DFT results

At the TPSS level, ScAl2Si [I-4m2, tetragonal] shows an energy of formation of -0.42 eV/atom. At the PBEsol level, NiAuAg2 [R3m] shows a volume of 15.2 Å³/atom. According to HSE06+D3, S [P3221, trigonal] (shear strain of +3.6% between the [1-100] and [11-20] directions) (remark: without LO-TO splitting) has a top optical phonon of 524 cm-1. When unstrained S (orthorhombic S8, Fddd) is measured, the highest zone-centre phonon is 470 cm⁻¹ (powder, Raman). According to HSE06, Sn5STe4 [C2/m] (remark: doubtful: the gap is so narrow that the bands may be crossed or inverted) has a computed smallest direct gap of 0.173 eV. At the LAK level, L12 Pt3Ag [Pm-3m, cubic] ([110] axis strained uniaxially by -1%) shows a mean Fermi velocity of 4.081 10⁵ m/s, an energy relative to the unstrained cell of 0.716 meV/atom and a uniaxial stress, positive in tension of -1.487 GPa. At the r2SCAN level, LiTaO2 [P63/mmc, hexagonal] (remark: doubtful) shows a mean electron mass of 1.63 m_e. According to optPBE-vdW, SrMg2H6 [P-31m, trigonal] has an energy of formation of -0.40 eV/atom. According to r2SCAN, SrTiF5 [C2/c] (at 6 GPa) has a density of 4.367 g/cm³, a mean distance to the nearest neighbour of 2.004 Å, a shortest distance from Sr to its first shell of neighbours of 2.405 Å, a longest distance from Sr to its first shell of neighbours of 2.602 Å and a change in volume of -24.20 %.